Simulation summary

We ran DFT-HSE06 on SnSr2O4 [P42/ncm] and found that its calculated minimum direct band gap is 4.56 eV and its calculated SOC-corrected band gap is 4.57 eV. When SnSr2O4 (Cmce) is measured, the optical gap is 4.6 eV (roughly, at an unstated temperature, by optical absorption).